We ran r2SCAN on K2SnGeCl6 [Pm] (+0.75% biaxial strain in the (100) plane) and found that its average electron effective mass is 1.77 m0. We ran r2SCAN on Y<sub>3</sub>GeN<sub>3</sub>O<sub>2</sub> [No. 42] (+1.5% biaxial strain in (001), no Poisson relaxation) and found that its average electron effective mass is 0.72 m0. We ran PBE on ordered Ge<sub>0.75</sub>Si<sub>0.25</sub>O<sub>2</sub> [No. 5] (+1.6% (010) biaxial strain) and found that its average electron effective mass is 0.53 m0. When ordered Ga<sub>0.5</sub>Al<sub>0.5</sub>As [No. 156] is calculated with PBE, the average electron effective mass is 0.06 m0. We ran PBEsol on ordered Sn<sub>0.5</sub>Si<sub>0.5</sub>O<sub>2</sub> [No. 4] (-1.5% strain applied along the [001] axis) and found that its average electron effective mass is 0.59 m0. We ran r2SCAN on rock-salt BaS [Fm-3m] (+0.5% biaxial strain in the (001) plane) (remark: doubtful) and found that its average electron effective mass is 0.44 m0. When In2GaAlO6 [Cm] (+0.75% uniaxial strain along [010]) is calculated with LDA, the average electron effective mass is 0.24 m0. We ran WC on ordered MgS<sub>0.625</sub>Se<sub>0.375</sub> [No. 156] and found that its average electron effective mass is 0.23 m0. We ran LDA on fluorite HfO<sub>2</sub> (at 3 gigapascals) and found that its average electron effective mass is 0.78 m0. When ordered In<sub>0.5</sub>Ga<sub>1.5</sub>O<sub>3</sub> [No. 146] is calculated with PBEsol, the average electron effective mass is 0.20 m0. When NbTaO<sub>5</sub> [No. 25] (-1% (001) biaxial strain) is calculated with PBE, the average electron effective mass is 0.59 m0. When MoK<sub>4</sub>CO<sub>6</sub> [No. 5] is calculated with r2SCAN, the average electron effective mass is 0.63 m0. We ran PBEsol on Cd<sub>3</sub>BeS<sub>3</sub>Se [No. 160] and found that its average electron effective mass is 0.13 m0. We ran LDA on SnGeSSe [No. 6] (-1.5% (001) biaxial strain) and found that its average electron effective mass is 0.41 m0. We ran PBEsol on InGaP2 [Pmn21] and found that its average electron effective mass is 0.08 m0. As measured, InGaP2 (alloy, F-43m) has an electron mass of 0.092 m_e (film, optically detected cyclotron resonance). We ran mBJ on HfZrSn<sub>2</sub>O<sub>6</sub> [No. 123] (remark: doubtful) and found that its average electron effective mass is 0.32 m0. When AlSb [F-43m] (+3% biaxial strain in the (001) plane) is calculated with SCAN (remark: doubtful: the result may have an error that comes from the set-up or the analysis), the average electron effective mass is 0.31 m0. In experiments on unstrained AlSb (F-43m), the electron mass is 0.3 m_e (optical). When Ge2HfZrO6 [P4/mmm] is calculated with PBEsol (remark: doubtful), the average electron effective mass is 0.27 m0. When Sr2CaHf3O9 [P4/mmm] is calculated with r2SCAN, the average electron effective mass is 0.50 m0. We ran LDA on rock-salt RbH (-2% (001) biaxial strain) and found that its average electron effective mass is 0.44 m0. We ran PBEsol+D3(BJ) on ZnInAlO4 [Imma] (-1.5% uniaxial strain along [010]) and found that its average electron effective mass is 0.25 m0. When ZnBeS<sub>2</sub> [No. 160] (+2% (0001) biaxial strain) is calculated with PBEsol, the average electron effective mass is 0.41 m0. We ran PBE on HfSiC<sub>2</sub> [No. 156] and found that its average electron effective mass is 0.60 m0. We ran PBEsol on MnCuO<sub>2</sub> [No. 2] (+1.2% (100) biaxial strain) and found that its average electron effective mass is 0.89 m0.